First-principles data

M'-YTaO4 by DFT-HSE06 -> average volume per atom 12 Å³/atom; vs measured: volume = 12.25 Å³/atom (diffraction)
Hf5Pb2 [Cmcm] by r2SCAN+rVV10 -> average volume per atom 23 Å³/atom
LiAl(CN2)2 [Pbcn] by DFT-r2SCAN -> average volume per atom 10 Å³/atom
Y3AuAl3 [C2/m] by DFT-r2SCAN -> average volume per atom 23 Å³/atom
CaMg2Cu9 [P63/mmc] by DFT-r2SCAN -> average volume per atom 14 Å³/atom
Sr2Zn5Si3 [P4mm] by DFT-r2SCAN -> average volume per atom 19 Å³/atom
Tl2Ti2O7 [C2/m] by DFT-r2SCAN -> average volume per atom 15 Å³/atom
Ga4Al2O9 [C2/m] by DFT-HSE06 -> average volume per atom 10 Å³/atom
thortveitite-type Sc2Ge2O7 [C2/m] by r2SCAN+rVV10 -> average volume per atom 12 Å³/atom
In2GeSe [I-42d] by r2SCAN+rVV10 -> average volume per atom 29 Å³/atom
VPd [P4/mmm] by DFT-PBEsol -> average volume per atom 14 Å³/atom
La3Hg13 [Amm2] by DFT-r2SCAN -> average volume per atom 26 Å³/atom